First-principles data

According to r²SCAN+rVV10, Pb3SnSeSTe2 [Cm] (remark: doubtful: it includes the strain energy of another functional's geometry) has an E_rel (reference: Pm ordering, 40% unlike pairs) of -2.959 meV atom⁻¹.

According to PET-OMAD-S (machine-learned potential), Ta3V2Al6 [Cmmm, #65] has an atomic volume of 15.4 Å^3/atom.

At the DFT-PBEsol level, BeZn3TeS3 [Imm2, #44] (Cm configuration, 42% heteroatomic pairs) shows a me* of 0.21 m0.

At the r²SCAN+rVV10 level, Hf3S5Te [P3m1] shows an enthalpy of formation of -1.72 eV atom⁻¹.

At the optB88-vdW level, C6H10Cl4N4Pt [P-1, #2] (at 0.5 gigapascals) (remark: doubtful) shows a directional harmonic mean hole mass ⟨1/mh*⟩⁻¹ of 5.106 m0.

According to r²SCAN+D3(BJ), AgTe2O5 [C2/c, #15] (same cell size and shape as AgSe2O5) has a N(E) within ~0.4 eV of EF of 0.231 states/eV per atom.

According to DFT-PBEsol, Ca2LaNaSe4 [Cmmm, #65] has a directional harmonic mean hole mass ⟨1/mh*⟩⁻¹ of 0.535 m0.

At the N12 level, FePt5 [Cmmm, #65] (ferromagnetic (010) sheets with alternating magnetization) shows a magnetic moment of 0.00 μB/atom.

At the PET-OMAD-S (machine-learned potential) level, IrRhIn4 [P4/mmm, #123] shows an incompressibility of 106 GPa.

According to DFT (r2SCAN), Nb3Co3Pt2 [Pmm2] (on the lattice of Mo3Co3Pt2) has a N(E) within ~0.2 eV of EF of 0.776 states/eV per atom, a spin polarization ratio near the Fermi energy of -7.58 % and a maximum spin magnetic moment on a single atom of 1.928 Bohr magnetons.

At the DFT (r2SCAN) level, Cs2AgCuTe2 [P-6m2] shows an elastic-constant Debye temperature TD of 171.1 K.

At the MACE-MPA-0 (machine-learned potential) level, MnB2 [P6/mmm, #191] (uniaxial strain ∥ [0001]: -1.2%) shows an E_strained − E_unstrained of 0.724 meV atom⁻¹ and an axial stress under uniaxial loading (tensile positive) of -2.758 GPa.

According to DFT-PBEsol, SrHSeBr [P63mc, #186] has a lowest q = 0 optical phonon frequency ν_opt (minus sign if imaginary) of 37.46 cm-1.

At the hybrid DFT (HSE06) level, high-temperature hexagonal BaAl2O4 (under biaxial strain of +2.4% in the (0001) plane) shows a calculated Eg (direct) of 5.526 eV, an E_strained − E_unstrained of 9.390 meV atom⁻¹ and a mean in-plane normal stress in the tension-positive convention of 4.308 GPa. Experimentally, BaAl2O4 (P63) has an optical gap of 6.5 eV (roughly, at 10 K, by ultraviolet excitation spectroscopy, on a powder).

According to DFT (r2SCAN), CuBiS [P1] has an atomic volume of 23.9 Å^3/atom.

At the PET-OMat-S (machine-learned potential) level, Ag4In3Sn3 [P2/c] (remark: without LO-TO splitting) shows a maximum zone-center phonon frequency (no LO-TO splitting) of 136 cm-1.